- TaW (Cmmm, no. 65), -1.5% uniaxial strain along [010]: PBEsol+SOC density of states within about 0.2 eV of the Fermi level 0.766 states/eV per atom, mean Fermi velocity 6.161 10⁵ m/s
- AlB$_{3}$N$_{2}$P$_{2}$ (P3m1, no. 156), +1.2% biaxial strain in the (0001) plane: GFN1-xTB (tight binding) density of states within about 0.2 eV of the Fermi level 0.171 states/eV per atom, energy relative to the unstrained cell 5.916 meV/atom, mean in-plane stress, positive in tension 6.858 GPa
- ordered Ga$_{0.5}$Al$_{0.5}$ (R$\bar{3}$m, no. 166), -3% biaxial strain in the (0001) plane, other dimensions held: rSCAN (remark: doubtful: the k-mesh, or the interpolation on it, may be too coarse) energy relative to the unstrained cell 17.63 meV/atom, mean in-plane stress, positive in tension -5.594 GPa
- double perovskite Sr$_{2}$FeWO$_{6}$: PBE+U lattice constant a 5.762 Å, lattice constant b 5.781 Å, lattice constant c 9.815 Å, β of the conventional cell 125.9 ° [experiment: a = 5.647, b = 5.614 Å (295 K, powder XRD, on the paper's own axes)]
- ordered Sn$_{0.25}$Ge$_{0.75}$Se (Cmmm, no. 65): DFT (PBE) energy of formation -0.26 eV per atom
- Ga$_{3}$N$_{2}$As (P3m1, no. 156), -1% biaxial strain in the (0001) plane: MS2 calculated band gap 0.00 eV
- LuMn$_{4}$Al$_{8}$ (I4/mmm, no. 139): DFT (PBE) largest spin moment on one atom 1.720 μB
- hexagonal CdTe: MACE-MPA-0+D3(BJ) (machine-learned potential) volume 35.1 Å³ per atom [experiment: CdTe (F-43m): volume = 34.01 Å³/atom (diffraction)]
- t-ZrO$_{2}$, +1.2% uniaxial strain along [001]: GW (G₀W₀@PBE) calculated smallest direct gap 5.661 eV [experiment: ZrO2 (tetragonal, P42/nmc): smallest direct gap = 5.87 eV (film, nanostructure, 5 nm layers in Al2O3 nanolaminate, Al2O3 absorption subtracted, optical transmission and reflection)]
- MoPt (P-6m2), -3% biaxial strain in the (0001) plane, other dimensions held: WC density of states within about 0.2 eV of the Fermi level 0.721 states/eV per atom, mean Fermi velocity 6.048 10⁵ m/s, energy relative to the unstrained cell 65.97 meV/atom, mean in-plane stress, positive in tension -24.05 GPa
- ScCuS$_{2}$ (P3m1, no. 156), -1.6% uniaxial strain along [0001]: DFT (PBEsol) energy relative to the unstrained cell 1.969 meV/atom, uniaxial stress, positive in tension -2.142 GPa
- Zr2N2S (P-3m1), +2.4% biaxial strain in the (11-20) plane: PET-OMat-S+D3(BJ) (machine-learned potential) lowest optical phonon at the zone centre (negative if imaginary) 149.8 cm⁻¹